Computed values

Compound  Symmetry  System  Functional  Remark  Result  observed
IrPt<sub>2</sub> (10-10) surface  P-3m1, #164  12.0 Å thick layer  r²SCAN+SOC  -  average DOS within approximately ±0.2 eV of the Fermi level 1.337 states/eV per atom  -
IrIn<sub>2</sub> (101) surface  I4/mcm, #140  4.3 Å thick layer  r²SCAN+rVV10  -  surface formation energy 1.12 J/m2  -
TaMo<sub>3</sub>Se<sub>6</sub>Te<sub>2</sub>  P1, #1  v<sub>Mo</sub><sup>0</sup> (site 3 of 3), 24-atom supercell  DFT (LDA)  -  average DOS within approximately ±0.4 eV of the Fermi level 0.522 states/eV per atom  -
Hf4Ir4Co4Zn3In  P-43m  -  DFT-r2SCAN  -  average DOS within approximately ±0.4 eV of the Fermi level 0.423 states/eV per atom; spin polarization ratio near the Fermi energy 9.39 %; max. atomic spin moment m<sub>s</sub> 1.019 μ_B  -
BaAuNiSn2  P4/nmm  -  DFT-PBEsol  -  lowest Γ-point phonon frequency excluding acoustic modes (imaginary reported as negative) 26.66 cm⁻¹  -
Hf<sub>2</sub>SSe<sub>3</sub>  P2/m, #10  -  HISS+SOC  -  calculated direct band gap 1.567 eV; m<sub>h</sub>* (harmonic average over directions) 0.283 m₀  Hf2SSe3 (alloy, P-3m1): band gap 1.35 eV (300 K, optical absorption edge)
CdZn2S3  P31m  -  DFT-HSE06  -  calculated E<sub>gap</sub> 2.77 eV  -
Ba<sub>3</sub>Pd<sub>2</sub>Ga<sub>2</sub> (100) surface  Immm, #71  6.5 Å thick layer  DFT-PBEsol  -  surface formation energy 0.69 J/m2  -
4H(a)-tantalum(IV) selenide  -  Sn<sub>Se</sub> (site 1 of 4), on 1 of 32 sublattice sites  DFT (LDA)  doubtful: it includes the strain energy of another functional's geometry  energy of substitution 1.70 eV  -
MgZn<sub>7</sub>S<sub>5</sub>Se<sub>3</sub>  P3m1, #156  Te<sub>S</sub> (site 5 of 5), on 1 of 15 sublattice sites  B1WC  -  calculated max. energy gap near E<sub>F</sub> 2.638 eV; calculated energy gap between occupied and unoccupied states 2.638 eV  -
BaSrO<sub>2</sub>  P4/mmm, #123  -  SG4  -  average volume per atom 19.0 A^3/atom  -
AlB2-type scandium diboride  -  Ca<sub>Sc</sub>, on 1 of 8 sublattice sites  r²SCAN+D3(BJ)-ATM  -  average DOS within approximately ±0.4 eV of the Fermi level 0.270 states/eV per atom  -
SrN<sub>6</sub> (010) surface  Fddd, #70  11.5 Å thick layer  DFT-r2SCAN  -  surface formation energy 0.40 J/m2  -
LaYBC<sub>2</sub>  I4mm, #107  -  PET-OMat-S (machine-learned potential)  -  Voigt–Reuss–Hill shear modulus 28.01 GPa; aggregate Young's modulus Y (VRH) 77.11 GPa; elastic modulus C<sub>11</sub> 188.1 GPa; elastic modulus C<sub>12</sub> 82.53 GPa; elastic modulus C<sub>13</sub> 28.33 GPa; elastic modulus C<sub>33</sub> 282.2 GPa  -
La<sub>2</sub>IrAg  R-3m, #166  -  r²SCAN+SOC  doubtful  average DOS within approximately ±0.2 eV of the Fermi level 0.359 states/eV per atom  -
Al<sub>2</sub>BAs<sub>3</sub> (010) surface  Imm2, #44  5.7 Å thick layer  LAK  -  ionization potential (IP) 4.75 eV  -
ZrPtGa2  Pnma  (001) surface, 19.7 Å film  r²SCAN+SOC  doubtful: it includes the strain energy of another functional's geometry  surface formation energy 1.91 J/m2  -
Mg<sub>2</sub>Ni<sub>3</sub>In (10-10) surface  P6<sub>3</sub>/mmc, #194  8.8 Å thick layer  DFT-HSE06  doubtful: it includes the strain energy of another functional's geometry  surface formation energy 1.36 J/m2  -
Ba<sub>3</sub>HfZrO<sub>7</sub>  Cmcm, #63  -  r²SCANh  -  calculated E<sub>gap</sub> 4.74 eV  -
CrNi<sub>3</sub>  P4/mmm, #123  Co<sub>Ni</sub> (next to 12 Ni), on 1 of 27 sublattice sites  DFT-PBEsol  -  average DOS within approximately ±0.4 eV of the Fermi level 1.427 states/eV per atom; spin polarization ratio near the Fermi energy -11.93 %; max. atomic spin moment m<sub>s</sub> 1.613 μ_B  -
Pt<sub>5</sub>Se<sub>8</sub>Te<sub>2</sub>  P-3m1, #164  Se<sub>Pt</sub><sup>0</sup> (site 2 of 3), 45-atom supercell, referenced to the pure elements  vdW-DF3-opt2  doubtful: it includes the strain energy of another functional's geometry  ΔE<sub>f</sub> 1.36 eV  -
Hf<sub>3</sub>Pd<sub>5</sub>  P4/mmm, #123  Ni<sub>Pd</sub> (site 2 of 3), on 1 of 20 sublattice sites  DFT-PBEsol  -  average DOS within approximately ±0.4 eV of the Fermi level 0.531 states/eV per atom  -
MnAgZn (110) surface  P4/nmm, #129  3.9 Å thick layer  optPBE-vdW  doubtful: it includes the strain energy of another functional's geometry  surface formation energy 1.43 J/m2  -
ZrTi<sub>2</sub>VN<sub>4</sub>  F222, #22  neutral vanadium on the Ti site (site 2 of 2), 32-atom supercell  DFT-r2SCAN  -  average DOS within approximately ±0.4 eV of the Fermi level 0.418 states/eV per atom; spin polarization ratio near the Fermi energy 6.59 %; net spin magnetisation per cell 1.892 μ_B; max. atomic spin moment m<sub>s</sub> 1.905 μ_B  -
Pd5SnSe2  -  neutral Se-on-Sn antisite in a sheet, 32-atom cell  DFT-PBEsol  -  work function φ 4.70 eV  -
Ga<sub>2</sub>NP  -  (110)-oriented film, thickness: approx. 9 Å, indexing: ordered cell, substitution: Sb for outermost P  DFT (LDA)  -  CBM depth below vacuum 4.03 eV  -
LaY2B6  R-3m  -  DFT-PBEsol  -  average DOS within approximately ±0.4 eV of the Fermi level 0.416 states/eV per atom; Voigt–Reuss–Hill shear modulus 109.2 GPa; aggregate Young's modulus Y (VRH) 261.2 GPa; ω<sub>max</sub>(Γ) of the simulation cell 712.5 cm⁻¹; energy of mixing ΔE<sub>mix</sub> (reference states: YB<sub>2</sub> and LaB<sub>2</sub>, both in space group P6/mmm) 49.96 meV atom⁻¹; Poisson's ratio from the Hill-averaged bulk and shear moduli 0.196  -
HfNiZn<sub>11</sub>  P-1, #2  O<sub>i</sub><sup>0</sup>, 26-atom supercell  DFT-r2SCAN  -  displacement d<sub>max</sub> of the most displaced host atom 0.501 Å  -
ZrS<sub>2</sub>I<sub>2</sub>  P-1, #2  I<sub>i</sub><sup>0</sup>, 30-atom supercell  r²SCAN+D3(BJ)  -  displacement d<sub>max</sub> of the most displaced host atom 0.572 Å  -
ZnSnSb2  I-42d  V substituting for Sn, 25% V  TASK  doubtful: the moment doesn't fit the electron count, so bands are partly filled on this k-mesh  net spin magnetisation per cell 2.111 μ_B; max. atomic spin moment m<sub>s</sub> 2.333 μ_B  -
SrLaAsS (11-20) surface  R3m, #160  8.6 Å thick layer  SCAN+rVV10  -  CBM depth below vacuum 2.63 eV  -
Ba<sub>2</sub>Zn<sub>3</sub>In<sub>4</sub>Sn  P-4m2, #115  -  optB88-vdW  doubtful: it includes the strain energy of another functional's geometry  ΔE<sub>f</sub> -0.38 eV atom⁻¹  -